| formula | space group | system | observed | method | remark | result |
|---|---|---|---|---|---|---|
| L12 Ni3Pd | - | - | - | DFT (r2SCAN) | - | single-crystal elastic constant C44 112.3 GPa; largest local magnetic moment (spin contribution) 0.865 μ_B; ν (Hill average) 0.310; longitudinal sound speed in the polycrystalline material 5.691 km s⁻¹; aggregate shear-wave velocity V_S 2.984 km s⁻¹; Debye temperature from elastic wave velocities 437.3 K |
| SnBiInTe4 | - | sheet, +0.75% biaxial strain in its plane | - | HSE06@PBE | doubtful | ionization potential 5.10 eV |
| ruthenium | Fm-3m, cubic | - | Ru (P63/mmc): Young's modulus = 422 GPa (annealed); Ru (hcp, P63/mmc): shear modulus = 170 GPa (298 K, annealed) | DFT-PBEsol | - | DOS within ~0.2 eV of E_F 1.036 states/eV per atom; mean Fermi velocity ⟨v_F⟩ 6.998 10⁵ m/s; Voigt–Reuss–Hill shear modulus 206.7 GPa; E_VRH 517.8 GPa; single-crystal elastic constant C11 529.5 GPa; single-crystal elastic constant C12 257.8 GPa |
| ordered Mg0.625Zn0.375O | R3m, rhombohedral | (0001) biaxial strain, ε = -1.5% | - | PET-OMAD-S+D3(BJ) (machine-learned potential) | - | mean atomic volume 9.1 Å³ per atom |
| S8 Sn1 Ti3 | P-4, tetragonal | - | - | DFT-PBEsol | - | single-crystal elastic constant C33 34.34 GPa; single-crystal elastic constant C44 13.60 GPa; ν (Hill average) 0.258; longitudinal sound speed in the polycrystalline material 3.292 km s⁻¹; aggregate shear-wave velocity V_S 1.881 km s⁻¹; Debye temperature from elastic wave velocities 213.7 K |
| Si2 Ta1 Ti1 | Immm, orthorhombic | - | - | MS2 | - | DOS within ~0.2 eV of E_F 0.438 states/eV per atom; mean Fermi velocity ⟨v_F⟩ 5.665 10⁵ m/s |
| Au1 In1 Mg1 Y1 | F-43m, cubic | - | - | DFT (LDA) | doubtful: it includes the strain energy of another functional's geometry | E_form -0.61 eV per atom |
| ordered NbAs0.25P0.75 | P1, triclinic | - | - | PET-MAD-S 1.6 (machine-learned potential) | - | Voigt–Reuss–Hill shear modulus 96.55 GPa; E_VRH 242.7 GPa; highest zone-center phonon frequency of the computed cell 384.3 cm^-1; energy relative to the C2 ordering -3.537 meV atom⁻¹ |
| Al5 N6 Y1 | P3m1, trigonal | - | - | DFT (r2SCAN) | doubtful: it includes the strain energy of another functional's geometry | E_form -1.49 eV per atom |
| titanium orthosilicate | C2, monoclinic | ε_biax = +2% in the (001) plane, all other strains zero | - | DFT-PBE | doubtful | electron effective mass 7.57 m_0 |
| K1 La1 O6 Zr2 | P4/mmm, tetragonal | - | - | SevenNet-0 (machine-learned potential) | without LO-TO splitting | ω_max(Γ) 743 cm^-1 |
| ScGe2SbTe5 | P3m1 | +3% biaxial strain in the (0001) plane, other dimensions held | - | DFT (LDA) | - | calculated direct band gap 0.469 eV |
| C2 Si1 Zr1 | P6_3mc, hexagonal | ε_biax = +3% in the (0001) plane, all other strains zero | - | hybrid DFT (HSE06) | - | calculated direct band gap 1.700 eV |
| ordered Ba0.5Ca0.5TiO3 | Imm2, orthorhombic | - | - | DFT (LDA) | - | calculated band gap 2.24 eV |
| TaCo2Al | P4/mmm | - | - | MACE-MPA-0 (machine-learned potential) | doubtful: it relaxed to a cell whose proportions differ from the given one's by over 8% | lowest optical phonon frequency at Γ (imaginary shown as negative) 105.1 cm^-1 |
| Al2 C1 Hf4 N1 | P-3m1, trigonal | - | - | SevenNet-l3i5 (machine-learned potential) | - | Voigt–Reuss–Hill shear modulus 62.13 GPa; E_VRH 162.5 GPa; single-crystal elastic constant C11 215.4 GPa; single-crystal elastic constant C12 104.6 GPa; single-crystal elastic constant C13 100.1 GPa; single-crystal elastic constant C33 227.1 GPa |
| Al2 La1 O6 Sc1 | P-3m1, trigonal | - | - | DFT (r2SCAN) | - | mean atomic volume 11.8 Å³ per atom |
| Lu1 O8 Si2 Ta1 | I-4m2, tetragonal | - | - | DFT-PBE | - | electron effective mass 1.83 m_0 |
| cadmium diarsenide | I4_122, tetragonal | (001) biaxial strain, ε = -1% | - | DFT-PBEsol | - | mean atomic volume 24.4 Å³ per atom |
| monoclinic ZrO2 | P21/c | - | shear modulus = 97 GPa (baddeleyite), Young's modulus = 241 GPa (monoclinic), Poisson's ratio = 0.3 (monoclinic, ceramic); ZrO2 (phase not stated): longitudinal speed of sound = 7020 m/s, or 7.02 km/s (ceramic, sample density 5.70 g/cm3), transverse speed of sound = 3660 m/s (ceramic, sample density 5.70 g/cm3) | rigid-ion Morse (force field) | - | Voigt–Reuss–Hill shear modulus 121.3 GPa; E_VRH 301.6 GPa; ν (Hill average) 0.243; longitudinal sound speed in the polycrystalline material 7.865 km s⁻¹; aggregate shear-wave velocity V_S 4.580 km s⁻¹; Debye temperature from elastic wave velocities 664.5 K |
| chromium vanadate | Imma, orthorhombic | - | - | DFT-PBE | - | net spin moment 0.50 μB/atom |
| Ca2 O6 Sb1 Ta1 | I4/m, tetragonal | 4 GPa | - | DFT-PBE | - | calculated band gap 1.60 eV |
| YSc2GaN4 | P4/mmm | - | - | DFT-PBE | - | a 3.292 Å; c lattice constant 8.957 Å; calculated density 5.210 g/cc; average nearest-neighbor distance ⟨d_NN⟩ 2.144 Å; shortest center-to-vertex distance in the Sc coordination polyhedron 2.086 Å; longest center-to-vertex distance in the Sc coordination polyhedron 2.393 Å |
| Co | Im-3m | - | Co (phase not stated): band gap = 0 eV (a metal, no gap) | DFT (r2SCAN) | - | calculated band gap 0.00 eV |
| CsSrBr3 | Pnma | - | - | DFT-PBEsol | - | mean atomic volume 37.5 Å³ per atom |
| Sc2GaAlO6 | R3 | - | - | MACE-MPA-0+D3(BJ) (machine-learned potential) | - | mean atomic volume 10.3 Å³ per atom |
| As2 Nb3 V3 | R32, rhombohedral | +1.6% axial strain along [11-20] at fixed cross-section | - | DFT-PBE | doubtful | DOS within ~0.2 eV of E_F 0.577 states/eV per atom |
| WP2 | C2/m | - | - | MS2 | - | DOS within ~0.2 eV of E_F 0.267 states/eV per atom |
| cobalt monosilicide | P6_3/mmc, hexagonal | atoms initially in the NiAs-type arrangement | CoSi (P213): bulk modulus = 207 GPa | DFT-PBEsol | - | incompressibility 199 GPa |
| Nb1 Te4 W1 | - | 2D sheet | - | DFT (r2SCAN) | - | WF 5.00 eV |
| Ag1 Mn6 N2 Zn1 | P4/mmm, tetragonal | - | - | DFT (LDA) | - | E_form -0.25 eV per atom |
| indium fluoride | R-3c, rhombohedral | - | - | DFT (r2SCAN) | - | single-crystal elastic constant C44 41.98 GPa; ν (Hill average) 0.147; longitudinal sound speed in the polycrystalline material 3.333 km s⁻¹; aggregate shear-wave velocity V_S 2.143 km s⁻¹; Debye temperature from elastic wave velocities 286.6 K |